Calculated properties

Crystal  Symmetry  System  Theory  Remark  Result  measured
Sc₃Zr₂N₃O₄  Immm, no. 71  -  SevenNet-l3i5 (machine-learned potential)  -  average volume per atom 13.6 A^3/atom  -
fcc Pd  -  -  AM05  -  average volume per atom 14.4 A^3/atom  volume = 14.71 Å³/atom (diffraction)
InGa₄AlN₆  P3m1, no. 156  ε_[0001] = -1%, uniaxial  MS2  -  effective mass of electrons 0.16 m0  -
SnZrO₃  Pm-3m, no. 221  Pm-3m starting model  RPBE  -  average volume per atom 14.8 A^3/atom  -
PbMnS₃  P6₃mc, no. 186  -  DFT (PBEsol)  -  largest local spin magnetic moment μ_spin 2.666 Bohr magnetons  -
ZrTaNbVC₄  R3m, no. 160  -  PET-OMat-S (machine-learned potential)  -  average volume per atom 11.1 A^3/atom  -
V₂Pt₃SSe₉  P3m1, no. 156  -  PBE+D3(BJ)  -  average volume per atom 19.8 A^3/atom  -
In₂Ga₂SSe₃  P3m1, no. 156  biaxial ε∥ = -2%, (0001) plane  PBE+D3(BJ)  -  theoretical direct gap Eg,dir 0.773 eV  -
wurtzite SiGe  P6₃mc, no. 186  -  DFT (PBE)  -  energy difference ΔE with respect to the I-4m2 phase 17.33 meV atom⁻¹  -
Sc2Ge2Te5  P-3m1  -0.5% biaxial strain in the (11-20) plane  DFT-LDA  -  theoretical energy gap 0.65 eV  -
Al₂PAs  P3m1, no. 156  biaxial ε∥ = +3.6%, (0001) plane  DFT (PBE)  -  theoretical energy gap 1.23 eV  -
CaV2Al2O7  C2/c  -  r2SCAN meta-GGA  -  net magnetic moment μ 0.00 Bohr magnetons per atom  -
SrGaAl₂Si  P-3m1, no. 164  uniaxially strained by +2% along [1-100], zero transverse strain  PET-MAD-S 1.6 (machine-learned potential)  -  ΔE vs. the undeformed cell 2.787 meV atom⁻¹; axial stress under uniaxial loading (tensile positive) 1.881 GPa  -
LaMnAsBi  I4/mmm, no. 139  -  DFT (PBE)  -  DOS near EF (about ±0.2 eV) 1.115 states/eV per atom; largest local spin magnetic moment μ_spin 3.213 Bohr magnetons  -
MoNbCo₆  P-6m2, no. 187  -  PET-OMat-S (machine-learned potential)  -  bulk modulus K 223 GPa  -
Sr₂MoO₄  I4/mmm, no. 139  P = 6 GPa  r2SCAN+rVV10  -  average volume per atom 13.5 A^3/atom  -
La₆CdInC₂  P4/mmm, no. 123  biaxial ε∥ = +2.4%, (110) plane  DFT (PBEsol)  -  lattice parameter a 5.181 Å; c-axis lattice parameter 10.56 Å; density ρ 6.361 g/cc; mean nearest-neighbour distance 2.800 Å; shortest Cd nearest-neighbour distance 3.586 Å; longest Cd–neighbour distance in the first coordination sphere 3.740 Å  -
Sc₃SbTe₆  R3m, no. 160  -  r2SCAN+D3(BJ)  -  density ρ 5.542 g/cc; mean nearest-neighbour distance 2.900 Å; lattice parameter a 4.160 Å; c-axis lattice parameter 61.30 Å; ⟨dNN⟩ (Sc site, 6-fold coordination) 2.943 Å  -
PbMg₂N₂  P-3m1, no. 164  -  r2SCAN meta-GGA  -  lowest optical-branch frequency at the BZ center (negative for an imaginary mode) 54.74 cm^-1  -
Y3TiN4  Pm-3m  -  SevenNet-l3i5 (machine-learned potential)  -  average volume per atom 13.6 A^3/atom  -
In5GaS6  -  sheet, on the lattice of In5GaSe6  r2SCAN meta-GGA  doubtful  ionization potential 6.29 eV  -
TiSiO₄  Fmmm, no. 69  -  DFT (PBE)  doubtful  effective mass of electrons 1.36 m0  -
VPtTe₄  P2/m, no. 10  -  r2SCAN+rVV10  -  net magnetic moment μ 0.30 Bohr magnetons per atom  -
SnGeS₄  I-4, no. 82  ε_[100] = +2.4%, uniaxial  DFT (PBEsol)  -  effective mass of electrons 0.35 m0  -